Computed values

When cubic LaAlO3 (Pm-3m) (-4.5% uniaxial strain along [111], other dimensions held) is calculated with PBE, the theoretical smallest direct gap is 3.368 eV. When unstrained LaAlO3 (R-3c) is measured, the band gap is 5.6 eV (single crystal, optical measurement).
When tetragonal TiPbO₃ is calculated with PBE (remark: without LO-TO splitting), the top optical phonon is 750 cm⁻¹. In experiments on TiPbO3 (P4mm), the highest zone-centre phonon is 794 cm⁻¹ (tetragonal, single crystal, A1(LO3) mode, Raman).
We ran PET-MAD-S 1.6 (machine-learned potential) on SnInPd₅ (No. 160) and found that its energy of formation is -0.4 eV per atom.
When hcp Cu (under biaxial strain of +3% in the (112̄0) plane) is calculated with r2SCAN, the density of states within about 0.2 eV of the Fermi level is 0.309 states/eV per atom, the mean Fermi velocity is 10.30 10⁵ m/s, the energy relative to the unstrained cell is 16.05 meV/atom and the mean in-plane stress, positive in tension is 7.663 GPa.
When Tl2CO3 (P63/mcm) is calculated with PBEsol, the mean electron mass is 0.34 electron masses.
We ran PBE on CeOTe (P3m1) (+1.6% biaxial strain in the (11-20) plane) (remark: doubtful) and found that its density of states within about 0.2 eV of the Fermi level is 0.732 states/eV per atom and its spin polarisation near the Fermi level is 31.81 %.
We ran RPBE on MoWReO₉ (No. 10) (remark: doubtful: it includes the strain energy of another functional's geometry) and found that its energy of formation is -1.7 eV per atom.
We ran TPSS on SnZr₂Sr₃O₉ (No. 123) (cell parameters taken from Sr₃Ti₂SnO₉) and found that its hole mass (harmonic mean over directions) is 1.218 m_e.
We ran PBE on Ta₂AlLaO₈ (No. 5) (under biaxial strain of +2% in the (100) plane) (remark: doubtful) and found that its hole mass (harmonic mean over directions) is 3.047 m_e.
When Ge2STe (P4/mmm) is calculated with PBE, the density is 5.316 g/cm³, the mean distance to the nearest neighbour is 2.876 Å, the lattice constant a is 4.068 Å, the lattice constant c is 5.756 Å and the mean distance from the Ge site to its 6 nearest neighbours is 2.877 Å.
When ordered SnS₀.₂₅Se₀.₇₅ (No. 6) is calculated with rev-vdW-DF2, the volume is 27 Å³ per atom.
When Mn₃CoLi₂O₈ (No. 160) is calculated with BLYP+U, the largest spin moment on one atom is 2.972 μB.